Simulation summary

Crystal  Space group  Method  Worst-case fractional loss of atoms except O and H by dissolution or volatilisation at pH 14 for potentials from 0.6 to 1.5 V [%]  V(O-containing solid products)/V(parent) at maximum ΔG_pbx over 0.6 to 1.5 V, pH 14  max. ΔG_pbx (pH 14, 0.6 to 1.5 V) [eV per atom]
Ca2Mn3O8  No. 12  a Pourbaix diagram (r2SCAN+U, with tabulated energies of ions and oxides)  100  0.0  0.10
quadruple perovskite CeCu3Mn4O12  -  a Pourbaix diagram (r2SCAN, with tabulated energies of ions and oxides)  88  0.2  0.18
CaNi3Mn4O12  No. 204  a Pourbaix diagram (r2SCAN, with tabulated energies of ions and oxides)  62  0.5  0.22
Ni3Co3O8  No. 166  a Pourbaix diagram (r2SCAN+U, with tabulated energies of ions and oxides)  100  0.0  0.12
Ni12Fe7O24  No. 12  a Pourbaix diagram (r2SCAN+U, with tabulated energies of ions and oxides)  45  0.6  0.08